- cubic perovskite strontium zirconate: DFT-PBEsol theoretical density 5.333 g/cm3, mean nearest-neighbour distance 2.238 Å, unit cell dimension a 4.134 Å, shortest interatomic distance involving Zr 2.067 Å [experiment: density = 5.48 g/cm³ (cubic, theoretical (X-ray) density), a = 4.154 Å (cubic perovskite)]
- 3R-tungsten disulfide, (0001) plane strained biaxially by -2.25%: PBE+D3(BJ) average volume per atom 16.8 Å3/atom [experiment: unstrained WS2 (R3m): volume = 17.74 Å³/atom (diffraction)]